DFT results

PET-OMat-S (machine-learned potential) predicts that a (111)-oriented surface of L12 Ni3Fe (Pm-3m) (film thickness 4.0 Å) has a specific surface energy of 2.0 J/m2.
PBEsol gives Sn4S4SeTe3 (Cm) a N(E) within ~0.4 eV of EF of 0.221 states/eV per atom.
PBE+D3(BJ) predicts that InGa3Se4 (P21/m) has an E_form of -0.5 eV atom⁻¹.
PBEsol gives the neutral point defect Pb_Sn in PbB2SnO6 (R-3) (supercell of 40 atoms) a mean radial displacement of the defect's first coordination shell (positive outward) of 0.092 Å and a greatest distance moved by any host atom of 0.096 Å.
PBEsol predicts that a film with its surfaces parallel to the (111) planes of MnNi3 (slab thickness of about 8 Å) has a N(E) within ~0.2 eV of EF of 1.161 states/eV per atom, a spin polarization ratio near the Fermi energy of -19.35 % and a largest on-site spin moment of 3.420 Bohr magnetons.
PBE+D3(BJ) predicts that a two-dimensional structure of Hf4S3Se5 (Cm) (2 ML) has an EA of 5.1 eV.
r2SCAN gives the point defect Ta_Hf (next to 6 C) in Hf4C3N (Pm-3m) (site fraction 1/16) a unit-cell parameter a of 4.591 Å, a mean distance between the dopant and its 6 nearest neighbours of 2.262 Å and a relative variation of the volume per atom of -0.793 %.
PBEsol+D3(BJ) gives the (100) surface of SnSiO4 (P-421m) (6.8 Å film) (remark: doubtful: it includes the strain energy of another functional's geometry) a specific surface energy of 1.6 J/m2.
HSE06@PBE gives a sheet of 1T-SnSe2 (P-3m1) (5 layers) a calculated band gap of 1.1 eV. As measured, bulk SnSe2 (P-3m1) has a band gap of 1.2 eV (300 K, optical absorption).
r2SCAN gives a neutral C vacancy in BaC2N2S2 (C2/c) (28-atom cell, from the pure elements) an E_form of 1.9 eV.
LDA predicts that Sc2MnGeTe5 (P3m1) has a largest on-site spin moment of 4.435 Bohr magnetons.
PBE predicts that the point defect La_Mg in MgZnO2 (Cm) (biaxially strained by -2% in the (10-10) plane ({211} in cubic notation), 25% replaced by lanthanum) has a unit-cell parameter a of 6.270 Å, a b of 3.205 Å, a unit cell dimension c of 5.732 Å, a mean distance between the dopant and its 4 nearest neighbours of 2.272 Å and a relative variation of the volume per atom of 8.428 %.
PW91 gives the point defect Co_Ru (site 3 of 3) in MoRu5 (P-6m2) (dopant: Co, 20%) a N(E) within ~0.4 eV of EF of 1.012 states/eV per atom, a spin polarization ratio near the Fermi energy of -1.33 %, a total spin moment ms of the cell of 1.153 Bohr magnetons and a largest on-site spin moment of 1.046 Bohr magnetons.
RPBE gives the (001) surface of KO4Br (I41/a) (6.5 Å film) an IP of 7.2 eV.
RPBE gives a film with its surfaces parallel to the (11-20) planes of CoAg (thickness of about 8 Å, with substitution of the outermost Ag by Al) a net magnetization of 0.8 μ_B/atom.
HSE06 gives a (100)-oriented surface of Li2MgZrO4 (I-4m2) (film thickness 6.3 Å) a calculated minimum direct band gap of 4.552 eV.
PBEsol gives the (001) surface of SrCaSi (Pnma) (18.0 Å film) an EA of 2.2 eV.
HSE06@PBE predicts that the (100) surface of Cd3SSeTe (Imm2) (6.6 Å film) has an EA of 4.0 eV.
SevenNet-0 (machine-learned potential) gives Hf3ZrMoWN6 (R3) an elastic modulus C44 of 81.64 GPa, a maximum zone-centre vibrational frequency of the computational cell of 593.7 cm-1, a formation energy referenced to the R3 phases of Hf3ZrMo2N6 and Hf3ZrW2N6 of -3.317 meV/atom, a ν_VRH of 0.324, a longitudinal wave speed cL in a polycrystal of 5.636 km s⁻¹ and a polycrystalline shear wave velocity of 2.877 km s⁻¹.
EAM (force field) gives a (110)-oriented surface of FeCu3 (P4/mmm) (film thickness 3.6 Å) a specific surface energy of 1.6 J/m2.
PBEsol predicts that a (100)-oriented surface of Mg4PdZn (C2/m) (film thickness 20.1 Å) has a calculated band gap of 0.0 eV.
PBE gives cubic aluminium antimonide a maximum zone-centre vibrational frequency of the computational cell of 329.6 cm-1.
PW91 predicts that a (11-20)-oriented surface of hexagonal magnesium diboride (film thickness 10.6 Å) (remark: doubtful: it includes the strain energy of another functional's geometry) has a specific surface energy of 2.5 J/m2.
PBE predicts that rock-salt ZnO (Fm-3m) has a maximum zone-centre vibrational frequency of the computational cell of 431.3 cm-1.